DFT results

compound  space group  case  theory  computed E_gap [eV]  measured
IrCu3Al6  P3m1  -  DFT (PBEsol)  0.00  -
Ag4Zn  C2/m  (001) surface, 9.0 Å film  AM05  0.00  -
GaAl3N2As2  Cmm2  -  AM05  0.00  -
MoTa4  R-3m, No. 166  -  r2SCAN meta-GGA  0.00  -
CdK2O2(010) surface  Pbcn, No. 60  12.3 Å thick film  HISS  2.75  -
ordered Cs1.5Rb0.5CdPb  Pm, No. 6  -  GW (G0W0 from r²SCAN)  0.82  -
Sc3RuAl3Sn2  P-62m  -  vdW-DF-cx  0.00  -
BiZnFr(11-20) surface  P-6m2, No. 187  11.7 Å thick film  HSE06 hybrid DFT  0.90  -
Al8Ti(001) surface  I4/mmm, No. 139  3.9 Å thick film  DFT (PBEsol)  0.00  -
Ni4Co  I4/m, No. 87  -  r²SCAN+SOC  0.00  -
Y2O3  -  (001) film, about 13 Å thick, with Lu for the outermost Y  HISS  4.62  -
TaSiP  P4/nmm  -  HSE06 hybrid DFT  0.00  -
PdNbHf(100) surface  P4/nmm, No. 129  8.5 Å thick film  HSE06 hybrid DFT  0.00  -
PtIrGe4  I41/amd, No. 141  -  DFT (PBEsol)  0.00  -
Sr6SeTe5  C2/m  (010) surface, 13.9 Å film  HSE06 hybrid DFT  2.29  -
ordered Cd0.2Zn0.8S(010) surface  Imm2, No. 44  9.6 Å thick film  DFT (PBEsol)  2.07  Cd0.2Zn0.8S (alloy, F-43m): band gap = 3.25 eV (film, 190 nm, optical absorption)
BaLaSb  I4/mmm  -  HSEsol  0.00  -
Zr2Ni2Sb  -  (100) film, about 10 Å thick (on the ordered crystal's own axes), with Co for the outermost Ni  r2SCAN meta-GGA  0.00  -
Rh4Cu  R-3m  (10-11) surface, 6.9 Å film  HSE06 hybrid DFT  0.00  -
VWPd4  P4/mmm  -  OFR2  0.00  -
Hf2NiZnN  P4/nmm  (100) surface, 10.2 Å film  DFT (PBEsol)  0.00  -
RhMgRbCl6  P312, No. 149  -  HSE06 hybrid DFT  3.65  -
Ta4TiC5  Immm  (010) surface, 8.8 Å film  DFT (PBEsol)  0.00  -
YLaGeSe  R3m, No. 160  -  HSE06 hybrid DFT  0.00  -